Compound; Symmetry; Theory; Remark; Result; experimental value
Ag₂S₄ScV; C2/m; r²SCAN; -; "maximum local magnetic moment 1.78 Bohr magnetons; net magnetization 0.14 T; energy by which FM order is favored over the best competing order 0.0 meV per magnetic atom"; -
Cl₈CoLi₆; Fm3̄m; r²SCAN; -; "maximum local magnetic moment 2.61 Bohr magnetons; net magnetization 0.00 T; energy by which FM order is favored over the best competing order -2 meV per magnetic atom"; -
Cs₈FeLa; P3̄m1; r²SCAN; -; "maximum local magnetic moment 3.16 Bohr magnetons; absolute DOS spin polarization at E_F 5 %"; -
BMoO₃; R3̄c; r²SCAN; -; "maximum local magnetic moment 1.74 Bohr magnetons; net magnetization 0.00 T; energy by which FM order is favored over the best competing order -33.2 meV per magnetic atom"; -
CoCsS₂; Immm; r²SCAN+rVV10; -; "maximum local magnetic moment 2.22 Bohr magnetons; net magnetization 0.00 T; energy by which FM order is favored over the best competing order -59 meV per magnetic atom"; -
La2CdAl3; Pmm2; r²SCAN; -; "maximum local magnetic moment 0.21 Bohr magnetons; net magnetization 0.08 T; absolute DOS spin polarization at E_F 27 %; energy by which FM order is favored over the best competing order 6 meV per magnetic atom"; -
CoKNaO₃; P2₁; r²SCAN+rVV10; -; "maximum local magnetic moment 2.78 Bohr magnetons; net magnetization 0.00 T; energy by which FM order is favored over the best competing order -317 meV per magnetic atom"; -
CuInMnTe₃; Cc; r²SCAN; -; "maximum local magnetic moment 4.34 Bohr magnetons; net magnetization 0.00 T; energy by which FM order is favored over the best competing order -32 meV per magnetic atom"; -
cesium manganese fluoride; R3̄m; r²SCAN; -; "maximum local magnetic moment 4.26 Bohr magnetons; net magnetization 0.00 T; energy by which FM order is favored over the best competing order -28 meV per magnetic atom"; CsMnF3 (Pm-3m): ordered moment 4.77 μB (for Mn, 10 K, neutron powder diffraction)
Cl₇MnP; P6₃; r²SCAN+U; -; "maximum local magnetic moment 4.50 Bohr magnetons; net magnetization 0.00 T; energy by which FM order is favored over the best competing order -16.7 meV per magnetic atom"; -
KMnFeF7; Imma; r²SCAN+U; -; "maximum local magnetic moment 4.09 Bohr magnetons; net magnetization 0.08 T; energy by which FM order is favored over the best competing order -58 meV per magnetic atom"; -
Be₁₇Mn₂; P6̄m2; r²SCAN; -; "maximum local magnetic moment 2.47 Bohr magnetons; net magnetization 0.00 T; absolute DOS spin polarization at E_F 0.0 %; energy by which FM order is favored over the best competing order -12 meV per magnetic atom"; -
CsF₄Ni; P4/n; r²SCAN+U; the magnetic order is undecided; "maximum local magnetic moment 1.01 Bohr magnetons; net magnetization 0.12 T; energy by which FM order is favored over the best competing order 0.0 meV per magnetic atom"; -
F₆KMnMo; Pmmm; r²SCAN+U; -; "maximum local magnetic moment 4.23 Bohr magnetons; net magnetization 0.00 T; energy by which FM order is favored over the best competing order -17 meV per magnetic atom"; -
EuLi₄Sn₂Yb; P4/mmm; r²SCAN; -; "maximum local magnetic moment 6.88 Bohr magnetons; net magnetization 0.00 T; absolute DOS spin polarization at E_F 0.0 %; energy by which FM order is favored over the best competing order 0.0 meV per magnetic atom"; -
CsCoAlO4; Pna21; r²SCAN; -; "maximum local magnetic moment 2.99 Bohr magnetons; net magnetization 0.00 T; energy by which FM order is favored over the best competing order -41 meV per magnetic atom"; -
F₅HNi₃; Pmn2₁; r²SCAN+U; -; "maximum local magnetic moment 1.67 Bohr magnetons; net magnetization 0.00 T; energy by which FM order is favored over the best competing order -60 meV per magnetic atom"; -
Cl₉Cu₂NaW₂; P6̄; r²SCAN; -; "maximum local magnetic moment 1.27 Bohr magnetons; net magnetization 0.00 T; energy by which FM order is favored over the best competing order -117 meV per magnetic atom"; -
NaSe₂V; R3̄m; r²SCAN+rVV10; -; "maximum local magnetic moment 1.89 Bohr magnetons; absolute DOS spin polarization at E_F 100 %"; -
CuFeMn; P4/nmm; r²SCAN; -; "maximum local magnetic moment 3.68 Bohr magnetons; net magnetization 1.98 T; absolute DOS spin polarization at E_F 43 %; energy by which FM order is favored over the best competing order 15 meV per magnetic atom"; -
Mn₃S₂Se; Cmc2₁; r²SCAN; -; "maximum local magnetic moment 4.16 Bohr magnetons; net magnetization 0.00 T; energy by which FM order is favored over the best competing order -156 meV per magnetic atom"; -
ZrCuSiAs-type LaMnAsO; P4/nmm; r²SCAN; -; "maximum local magnetic moment 3.91 Bohr magnetons; net magnetization 0.00 T; energy by which FM order is favored over the best competing order -475 meV per magnetic atom"; ordered moment 3.34 μB (ZrCuSiAs type, for Mn, neutron scattering)
CuLa₂O₆Ti; P2₁/c; r²SCAN+U; -; "maximum local magnetic moment 0.54 Bohr magnetons; net magnetization 0.00 T; energy by which FM order is favored over the best competing order -110 meV per magnetic atom"; -
CoPd; Pm3̄m; r²SCAN; -; "maximum local magnetic moment 2.17 Bohr magnetons; net magnetization 0.00 T; absolute DOS spin polarization at E_F 0.0 %; energy by which FM order is favored over the best competing order -16 meV per magnetic atom"; "CoPd (alloy, Fm-3m): saturation moment per atom 1.165 μB (magnetic induction); CoPd (phase not stated): ordered moment 2 μB (for Co, neutron diffraction)"
cubic double perovskite lanthanum cobalt manganite; -; GGA-PBE; -; "maximum local magnetic moment 2.52 Bohr magnetons; net magnetization 0.60 T"; La2CoMnO6 (P21/c): saturation moment per atom 0.568 μB (powder, 5 K, vibrating-sample magnetometry at 5 T)
manganese tellurite; Pnma; GGA-PBEsol; -; "maximum local magnetic moment 3.97 Bohr magnetons; net magnetization 0.00 T; energy by which FM order is favored over the best competing order -81 meV per magnetic atom"; -
KNaO₄Ti₂; R3̄m; r²SCAN; the magnetic order is undecided; "maximum local magnetic moment 0.67 Bohr magnetons; net magnetization 0.00 T; absolute DOS spin polarization at E_F 0.0 %; energy by which FM order is favored over the best competing order -3 meV per magnetic atom"; -
LiMn₃Te₄; P3̄m1; r²SCAN; -; "maximum local magnetic moment 4.33 Bohr magnetons; net magnetization 0.25 T; absolute DOS spin polarization at E_F 69 %; energy by which FM order is favored over the best competing order -24 meV per magnetic atom"; -
Co₄Pt; Pnma; GGA-PBE; -; "maximum local magnetic moment 1.81 Bohr magnetons; net magnetization 1.42 T; absolute DOS spin polarization at E_F 72 %; energy by which FM order is favored over the best competing order 69 meV per magnetic atom"; -
I₄MnTl₂; Cmmm; r²SCAN+U; the magnetic order is undecided; "maximum local magnetic moment 4.66 Bohr magnetons; net magnetization 0.00 T; energy by which FM order is favored over the best competing order 0.0 meV per magnetic atom"; -
Fe₂RbSSe₂; Cmcm; r²SCAN+rVV10; -; "maximum local magnetic moment 3.13 Bohr magnetons; net magnetization 0.00 T; energy by which FM order is favored over the best competing order -528 meV per magnetic atom"; -
InTiCl3; Pnma; r²SCAN+rVV10; -; "maximum local magnetic moment 1.34 Bohr magnetons; net magnetization 0.00 T; energy by which FM order is favored over the best competing order -99 meV per magnetic atom"; -